DFT-r2SCAN gives YNi4InAl2 (R-3m) an enthalpy of formation of -0.39 eV/atom.
MACE-MPA-0+D3(BJ) (machine-learned potential) gives TiPd2O6 (P-31m) (cell parameters taken from ZrPd2O6) an elastic tensor component C44 of 75.99 GPa, a Poisson's ratio (Hill) of 0.268, a polycrystalline longitudinal sound velocity of 6.418 km/s, a v_t (polycrystal) of 3.613 km/s and a θ_D from the mean sound velocity of 528.2 K.
MACE-MPA-0 (machine-learned potential) predicts that YTi2Al4 (I4/mmm) has a compression modulus of 88 GPa.
PET-OMat-S (machine-learned potential) predicts that FeCo2Ga4 (I4/mmm) (+2.4% biaxial strain in the (001) plane, other dimensions held) has an E_strained − E_unstrained of 14.89 meV atom⁻¹ and an average in-plane stress (tensile positive) of 7.010 GPa.
DFT-r2SCAN predicts that Fe2Rh8Zn2SnPb3 (I4/mmm) (under uniaxial strain of +1.6% in the [001] direction, other dimensions fixed) has a DOS within ~0.4 eV of E_F of 0.482 states/eV per atom, a DOS spin polarization near E_F of -40.59 %, a largest single-site spin moment (m_max) of 3.431 μ_B, an E_strained − E_unstrained of 2.722 meV atom⁻¹ and a uniaxial stress σ (positive in tension) of 3.584 GPa.
HSE06+D3(BJ) gives As2Te5 (C2/m) (remark: doubtful: it includes the strain energy of another functional's geometry) an enthalpy of formation of 0.09 eV/atom.
PBEsol+D3(BJ) predicts that Ge2N2O (Imm2) (+2% (100) biaxial strain, out-of-plane dimension fixed) has a calculated VBM–CBM gap of 2.50 eV.
DFT-PBEsol gives CrTlF6 (R-3) (cell parameters taken from MoTlF6) a magnetic moment per atom of 0.12 μB/atom.
DFT (LDA) predicts that ZrPd5Zn (P4/mmm) has a V/N of 15.3 Å^3/atom.
PET-MAD-S 1.6 (machine-learned potential) predicts that In3Al2Sb3P2 (C2/m) has a compression modulus of 63 GPa.
r2SCAN+rVV10 gives cytosine monohydrate (C4H7N3O2) (P21/c) a V/N of 8.6 Å^3/atom. Experimentally, it has a volume of 8.75 Å³/atom (100 K, diffraction).
DFT-HSE06 gives tetra-auricupride (AuCu) (remark: doubtful: it includes the strain energy of another functional's geometry) an enthalpy of formation of -0.07 eV/atom. As measured, it has a formation enthalpy of -18 kJ/mol (at 320 K, by liquid tin solution calorimetry).
GAM gives La4NiPdN4 (Cmmm) ((001) in-plane biaxial strain of +2.4%) a DOS within ~0.2 eV of E_F of 0.239 states/eV per atom.
DFT-PBEsol gives NaNCO (R3m) ((0001) in-plane biaxial strain of -1.2%) a V/N of 13.9 Å^3/atom. As measured, unstrained NaNCO (R3m) has a volume of 13.93 Å³/atom (diffraction).
HSE06+D3(BJ) predicts that C5H11NO2 (P21/c) (at 4 GPa) (remark: doubtful) has an electron effective mass m* of 3.10 m₀.
DFT-HSE06 gives ScPdCu3Ni (R3m) (+1.5% biaxial strain in the (0001) plane) a calculated VBM–CBM gap of 0.00 eV.